Formula; Symmetry; Method; Remark; Result; experiment
Cs2CdSn3Se8; P212121, no. 19; DFT (LDA); -; atomic volume 30.7 Å3/atom; volume = 33.44 Å³/atom (293 K, diffraction)
Cs2AgF4; Cmce, no. 64; DFT-PBE; -; μ_spin(Ag) 0.52 Bohr magnetons; -
LaB6; Pm-3m, no. 221; SCAN; -; "aggregate shear modulus 138 GPa; Young's modulus of a randomly oriented polycrystal 330 GPa; Poisson's ratio (polycrystalline average) 0.198; c11 497 GPa; c12 24.8 GPa; c13 24.8 GPa"; Young's modulus = 479 GPa (298 K), Poisson's ratio = 0.2, C11 = 453.3 GPa (single crystal, 300 K, sound velocity), C12 = 18 GPa (single crystal, 200 K, ultrasonic)
TlAgSe2; P-31m, no. 162; r2SCAN+rVV10, corrected for spin-orbit coupling; -; formation enthalpy 0.09 eV atom⁻¹; -
CsYHgSe3; Cmcm; r2SCAN+rVV10; -; computed minimum direct band gap 1.84 eV; band gap = 2.54 eV (single crystal, (001) face, single-crystal optical absorption)
C16 Zr2Ni; I4/mcm; r2SCAN+D4; -; "v_L 4.50 km/s; speed of sound (shear) 1.57 km/s; Debye temperature T_D 192 K"; longitudinal speed of sound = 4.3 km/s (tetragonal CuAl2-type, 300 K, ultrasonic sound velocity), transverse speed of sound = 1.801 km/s (tetragonal CuAl2-type, 300 K, ultrasonic sound velocity), Debye temperature = 198 K (single crystal, from elastic constants, pulse-echo-overlap elastic constants at 4.2 K)
LaVI5O16; P21/c; SCAN; -; "lattice parameter a 7.466 Å; cell length b 18.036 Å; unit-cell parameter c 12.618 Å; lattice parameter β 124.19 degrees"; -
Pb2MnO4; P-421c, no. 114; vdW-DF3-opt2; in its own antiferromagnetic order; magnetic moment per atom 0.00 Bohr magnetons per atom; -
LaAl; Cmcm, no. 63; revPBE; -; atomic volume 27.1 Å3/atom; -
ZnBr2; I41/acd, no. 142; r2SCAN+D3; -; computed band gap E_g 3.82 eV; -
hP12-WB2; -; AM05; -; atomic volume 9.0 Å3/atom; volume = 8.91 Å³/atom (diffraction)
L12 ScRh3; -; rVV10; -; magnetic moment per atom 0.00 Bohr magnetons per atom; -